First-principles data

orthorhombic CrGe₂Si₂W (space group Amm2), -2% isotropic strain within the (100) plane; DFT-LDA; E(ε) − E(0) 17.60 meV per atom; direction-averaged in-plane stress σip (positive for tension) -11.38 GPa
orthorhombic HfGeO₄ (hafnium germanate) (space group Cmmm); GGA-PBEsol; harmonic mean of the directional hole effective masses 1.640 m_0
cubic CHgRu₃ (space group Pm3̄m), cell parameters taken from Fe₃HgC; GGA-PBE; minimum optical phonon frequency ω_min at the Γ point (imaginary modes negative) 88.80 cm^-1
hexagonal CrMo₂N₄Ta (space group P6̄m2), -0.75% strain applied along the [112̄0] axis; DFT-LDA; D(E) averaged from about 0.2 eV below to about 0.2 eV above EF 0.457 states/eV per atom
orthorhombic K₂S₃ (potassium trisulfide) (space group Cmc2₁); GGA-PBE; harmonic mean of the directional hole effective masses 2.240 m_0
rhombohedral Li₂Mn₃NiO₈ (space group R3̄m), -1% isotropic strain within the (0001) plane; LDA+U (remark: not the ground state); net spin moment 0.79 μB per atom [lab value: unstrained LiNi0.5Mn1.5O4 (cation-ordered cubic spinel, P4332): saturation moment per atom 0.4571 μB (powder, 2 K, VSM magnetization isotherm)]
Hf3V2N5 (space group R-3m); MACE-MPA-0 (machine-learned potential) (remark: without LO-TO splitting); top zone-centre optical mode 481 cm^-1
ScInO3 (space group R3c), +1% biaxial strain in the (10-10) plane; RPBE; atomic volume 13.2 Å³/atom
2H-copper gallium oxide, -1% isotropic strain within the (0001) plane; HSE06+D3(BJ); calculated min. direct gap 3.581 eV [lab value: unstrained CuGaO2 (Pna21): band gap 1.47 eV (powder, diffuse reflectance absorption edge)]
tetragonal AlMnY (space group P4/nmm); GGA-PBEsol (remark: without LO-TO splitting); top zone-centre optical mode 334 cm^-1
orthorhombic Ga₂Hg₃Pt₃ (space group Pmm2); PET-OMat-S (machine-learned potential) (remark: doubtful: it relaxed to a cell whose proportions differ from the given one's by over 8%); atomic volume 20.8 Å³/atom
perovskite magnesium metagermanate; GGA-PBEsol; minimum optical phonon frequency ω_min at the Γ point (imaginary modes negative) -65.12 cm^-1; ⟨ε∞⟩ 4.027; polarization-averaged long-wavelength refractive index 2.007 [lab value: MgGeO3 (phase not stated): refractive index 1.759 (at 589 nm, greatest principal value)]